r2SCAN predicts that AlZn2Au4Mg (R-3m, #166) has a volume of 16.1 Å^3/atom. r2SCAN+U predicts that CoP4O12 (P2_1, #4) has a volume of 14.3 Å^3/atom. r2SCAN+rVV10 gives Sb (antimony) (Pmma, #51) a volume of 29.8 Å^3/atom. When Sb (R-3m) is measured, the volume is 29.99 Å³/atom (78 K, diffraction). r2SCAN predicts that Ga2Sc3Y (Immm, #71) has a volume of 22.9 Å^3/atom. r2SCAN+U gives Am3Cr4AcO12 (Pm, #6) a volume of 11.7 Å^3/atom. r2SCAN gives Pu3LiK4O12 (Im-3m, #229) a volume of 15.1 Å^3/atom. r2SCAN gives AuSc4SiC2 (P-6m2, #187) a volume of 16.5 Å^3/atom. r2SCAN+rVV10 predicts that PdAs2F12 (P-1, #2) has a volume of 12.7 Å^3/atom.